{"compound": "trigonal copper scandium sulfide CuScS₂", "space_group": "P3m1", "measured": "volume 18.40 Å³/atom (diffraction)", "method": "r²SCAN", "cell volume per atom [Å^3/atom]": 18}
{"compound": "hexagonal vanadium gallium carbide V₃GaC₂", "space_group": "P6₃/mmc", "method": "r²SCAN", "cell volume per atom [Å^3/atom]": 11}
{"compound": "trigonal GaTeBr", "space_group": "P3m1", "method": "r²SCAN+rVV10", "cell volume per atom [Å^3/atom]": 32}
{"compound": "orthorhombic calcium lead bromide CaPbBr₄", "space_group": "Fdd2", "method": "optB86b-vdW", "cell volume per atom [Å^3/atom]": 34}
{"compound": "hexagonal Ta₂TeSe", "space_group": "P6̄m2", "method": "optB86b-vdW", "cell volume per atom [Å^3/atom]": 19}
{"compound": "monoclinic IGZO", "space_group": "P2/m", "method": "HSE", "cell volume per atom [Å^3/atom]": 12}
{"compound": "cubic LiZrGa₂ intermetallic", "space_group": "Fm3̄m", "method": "GGA-PBEsol", "cell volume per atom [Å^3/atom]": 17}
{"compound": "rhombohedral lanthanum gallium phosphide La₂Ga₂P", "space_group": "R3̄m", "method": "r²SCAN+rVV10", "cell volume per atom [Å^3/atom]": 25}
{"compound": "CdZnGe2O6", "space_group": "P21/c", "method": "r²SCAN", "cell volume per atom [Å^3/atom]": 12}
{"compound": "monoclinic K₃CuAu₂Bi₂ intermetallic", "space_group": "C2/m", "method": "r²SCAN+rVV10", "cell volume per atom [Å^3/atom]": 29}
{"compound": "orthorhombic GeSbAs", "space_group": "Pnma", "method": "r²SCAN", "cell volume per atom [Å^3/atom]": 27}
{"compound": "LiPd4InSi", "space_group": "P4/mmm", "method": "r²SCAN", "cell volume per atom [Å^3/atom]": 15}
{"compound": "tetragonal Ba₅Nb₂Pd₄ intermetallic", "space_group": "P4/mmm", "method": "GGA-PBEsol", "cell volume per atom [Å^3/atom]": 33}
{"compound": "YPt2Al2", "space_group": "I4/mmm", "method": "GGA-PBE", "cell volume per atom [Å^3/atom]": 19}
{"compound": "tetragonal calcium tungsten oxide CaW₂O₆", "space_group": "P4/mmm", "method": "r²SCAN", "cell volume per atom [Å^3/atom]": 13}
{"compound": "cubic indium(II) telluride", "space_group": "Fm3̄m", "measured": "volume 29.22 Å³/atom (diffraction)", "method": "r²SCAN+rVV10", "cell volume per atom [Å^3/atom]": 30}
{"compound": "Ac2GeTe7", "space_group": "Cmm2", "method": "vdW-DF3-opt2", "cell volume per atom [Å^3/atom]": 33}
{"compound": "rhombohedral BaSiH₆", "space_group": "R3̄m", "method": "r²SCAN+rVV10", "cell volume per atom [Å^3/atom]": 11}
{"compound": "tetragonal rubidium manganese gold arsenide RbMn₂AuAs₂", "space_group": "I4/mmm", "method": "r²SCAN+rVV10", "cell volume per atom [Å^3/atom]": 25}
{"compound": "tetragonal lanthanum silver tantalum oxide LaAgTa₂O₇", "space_group": "I4̄m2", "method": "r²SCAN", "cell volume per atom [Å^3/atom]": 15}
{"compound": "monoclinic lead aluminum oxide Pb₂Al₂O₅", "space_group": "C2/c", "method": "r²SCAN", "cell volume per atom [Å^3/atom]": 16}
{"compound": "orthorhombic LaNi₄In intermetallic", "space_group": "Cmmm", "method": "r²SCAN", "cell volume per atom [Å^3/atom]": 16}
{"compound": "CuAl2-type iron hemiboride", "measured": "volume 9.24 Å³/atom (diffraction)", "method": "r²SCAN", "cell volume per atom [Å^3/atom]": 9}
{"compound": "tetragonal titanium telluride Ti₅Te₄", "space_group": "I4/m", "measured": "volume 21.65 Å³/atom (diffraction)", "method": "r²SCAN", "cell volume per atom [Å^3/atom]": 22}